Formula  Space group  Case  Theory  Remark  Result  measured
CsScMnCl6  P312  -  PBEsol  without LO-TO splitting  top zone-centre optical mode 315 1/cm  -
NaBiHf2O6  Imm2  +2% uniaxial strain parallel to [001]  GW (G0W0 from r2SCAN)  -  computed minimum direct energy gap 4.907 eV  -
K3RbCdAs2  R3m  -  PBEsol  -  C13 6.74 GPa; C33 37.08 GPa; C44 4.89 GPa; VRH Poisson's ratio 0.288; aggregate compressional wave velocity V_P 2.969 km/s; transverse acoustic velocity v_T in polycrystalline form 1.621 km/s  -
Hg4ZnS4Te  Imm2  -  PBEsol  -  atomic volume 26 A^3/atom  -
Cd5Al3  P4/mmm  -  r2SCAN  -  ρ_calc 6.688 g/cc; average distance from each atom to its closest neighbor 3.013 Å; cell parameter a 6.066 Å; c-axis lattice parameter 4.339 Å; average first-shell bond length around the Cd site 3.190 Å  -
rutile-type zirconium dioxide  -  P = 6 GPa  HSE06+BSE  -  ground-state direct-exciton binding energy 0.390 eV; n_BSE(589 nm) 2.268  ZrO2 (cubic, Fm-3m) at ambient pressure: refractive index 2.16 (single crystal, at 589 nm, synthetic cubic zirconia gem)
NaKS  F-43m  -  PBEsol  -  average electron effective mass 0.32 m0  -
Cs2LiMoF6  Fm-3m  -  Hartree-Fock  -  largest local magnetic moment (spin contribution) 2.165 Bohr magnetons  -
Cd3GeI8  R-3m  -0.5% (0001) biaxial strain  r2SCAN+rVV10  -  atomic volume 36 A^3/atom  -
NaLiSnO3  C2  -  LDA  -  E_f -2.0 eV per atom  -
NaRhF6  R-3  -  r2SCAN  -  largest local magnetic moment (spin contribution) 1.103 Bohr magnetons  -
Ag2MnGeS4  I-4  -  HISS  -  computed E_gap 3.0 eV  -
Hf2TaAlC4  Pmmm  -  PET-OMAD-S (machine-learned potential)  -  E_f -0.5 eV per atom  -
Zn3Se2Te  Imm2  under biaxial strain of +3% in the (001) plane, other dimensions fixed  HSE06  -  computed E_gap 1.9 eV  -
Mg2PbGeP4  I-4  -  r2SCAN  -  wavenumber of the lowest-lying optical phonon at the Brillouin zone centre (negative if imaginary) 82.15 1/cm  -
Cd4SeO3  P-43m  -  LAK  -  formation energy referenced to the F-43m phases of CdSe and CdO 86.90 meV/atom  -
Mg2ZnS3  Cc  lattice fixed to that of Mg2ZnSe3  HSE06  without LO-TO splitting  top zone-centre optical mode 278 1/cm  -
Pb4GeSn3  Cmm2  -  LDA  -  θ_D^el 164.5 K  -
KZnHgAlS4  C2  -  r2SCAN  -  average electron effective mass 0.26 m0  -
RuPdZnGa  F-43m  -  r2SCAN  -  density of electronic states g(E) within roughly 0.2 eV on either side of the Fermi level 0.327 states/eV per atom; mean magnitude of the group velocity on the Fermi surface 6.638 10⁵ m/s; directionally averaged bare plasma frequency 5.605 eV; orientationally averaged ρλ figure of merit 11.79 10⁻¹⁶ Ω m²  -
ZrSn2Se6  R-3  -  rVV10  -  ρ_calc 5.486 g/cc; average distance from each atom to its closest neighbor 2.759 Å; cell parameter a 6.815 Å; c-axis lattice parameter 18.12 Å; Zr-site bond length averaged over the 6 nearest neighbours 2.751 Å  -
Zr2AgAs4  P-4m2  -  HSE12s+SOC  -  density of electronic states g(E) within roughly 0.2 eV on either side of the Fermi level 0.153 states/eV per atom  -
CaF2  P-62m  -  PBEsol  without LO-TO splitting  top zone-centre optical mode 424 1/cm  CaF2 (fluorite, Fm-3m): highest zone-centre phonon 320 cm⁻¹ (Raman spectroscopy)
La4SeO3  Pm-3m  -  PBEsol  -  E_f -2.4 eV per atom  -
TiAuZn2  F-43m  -  LAK  -  atomic volume 16 A^3/atom  -
CsSbTe2  R-3m  -  PBEsol  -  atomic volume 38 A^3/atom  -
Ti2Au  I4/mmm  -  PBEsol+DMFT  -  computed E_gap 0.0 eV  -
CrIrSe  Cmcm  on the lattice of CrIrTe  HSE06+D3(BJ)  -  density of electronic states g(E) within roughly 0.2 eV on either side of the Fermi level 0.222 states/eV per atom  -
Bi4As2Se3S  Cm  -  HSE06  doubtful: it includes the strain energy of another functional's geometry  E_f -0.2 eV per atom  -
LaAuAs  P3m1  -  PBEsol  -  θ_D^el 241.8 K  -
SnPtO4  Fdd2  -  PET-OMAD-S (machine-learned potential)  -  bulk modulus B 210 GPa  -
Na2NbO3F  I4mm  -  vdW-DF3-opt1  -  atomic volume 13 A^3/atom  -